First-principles data

When UPtAl (P-62m, No. 189) is calculated with SOGGA, the N(E) within ~0.4 eV of EF is 1.799 states/eV per atom, the spin polarisation in the vicinity of the Fermi level is 63.84 % and the largest on-site spin moment is 1.817 μ_B. In experiments on it, the ordered moment is 1.16 μB (for U, 2 K, polarized neutron diffraction).

We ran r²SCAN on Nb6SeS (Pm-3, No. 200) and found that its N(E) within ~0.4 eV of EF is 0.524 states/eV per atom and its ΔE_mix vs. Pm-3n Nb3S and Pm-3n Nb3Se is 6.394 meV/atom.

When YPdGa (Pnma, No. 62) is calculated with SOGGA, the N(E) within ~0.4 eV of EF is 0.616 states/eV per atom.

When a neutral Ni vacancy defect (6-fold site) in W4Ni9 (R-3m, No. 166) (52-atom host supercell) is calculated with HSE, the N(E) within ~0.4 eV of EF is 0.714 states/eV per atom.

When Al substituting for Fe (next to 8 Fe and 4 Mn) in Mn3Fe3Pt2Ni2 (P4mm) (8.33% Al) is calculated with GGA-PBEsol, the N(E) within ~0.4 eV of EF is 0.954 states/eV per atom, the spin polarisation in the vicinity of the Fermi level is -8.81 %, the total magnetization of the cell is 71.67 μ_B and the largest on-site spin moment is 3.504 μ_B.

We ran HSE on Y4Ag2InGa (R-3m, No. 166) and found that its N(E) within ~0.4 eV of EF is 0.509 states/eV per atom.

We ran r2SCAN+SOC on a neutral Sc vacancy in ScHf4N4 (I4/m) (36-atom cell) and found that its N(E) within ~0.4 eV of EF is 0.300 states/eV per atom.

We ran GGA-PBEsol on HfNbNi2Si4 (P4mm) and found that its N(E) within ~0.4 eV of EF is 0.591 states/eV per atom.

When Ti substituting for Ta in TaIrSi (Pnma) (1 in 8) is calculated with optPBE-vdW, the N(E) within ~0.4 eV of EF is 0.378 states/eV per atom.

We ran MS1 on neutral Ti on the Hf site in HfTi2N3 (P4/nmm, No. 129) (48-atom host supercell) and found that its N(E) within ~0.4 eV of EF is 0.387 states/eV per atom.

We ran r2SCAN+rVV10 on a Ti-for-In substitution (3-fold site) in In3Se4 (R-3m, No. 166) (1/12 substitution) and found that its N(E) within ~0.4 eV of EF is 0.267 states/eV per atom.

We ran r2SCAN+D3(BJ)-ATM on a Nb-for-Ta substitution (site 5 of 5) in Ta5WTiC7 (R3m, No. 160) (5% Nb substitution) (remark: doubtful: the cells may differ in a second way, such as a distortion that only some of them made, so their differences needn't come from the stated change) and found that its N(E) within ~0.4 eV of EF is 0.306 states/eV per atom.

When Ag2Sb2Se5S (Cm) is calculated with r2SCAN+D3(BJ), the N(E) within ~0.4 eV of EF is 0.414 states/eV per atom.

When Si substituting for Bi in Ag4BiSb (F-43m) (1 in 4) is calculated with GGA-PBEsol, the N(E) within ~0.4 eV of EF is 0.381 states/eV per atom.

When CaRu2BSn2 (P4/mmm, No. 123) is calculated with rSCAN, the N(E) within ~0.4 eV of EF is 0.327 states/eV per atom.

We ran SCAN+rVV10 on Sc2InN (R-3m, No. 166) and found that its N(E) within ~0.4 eV of EF is 0.464 states/eV per atom.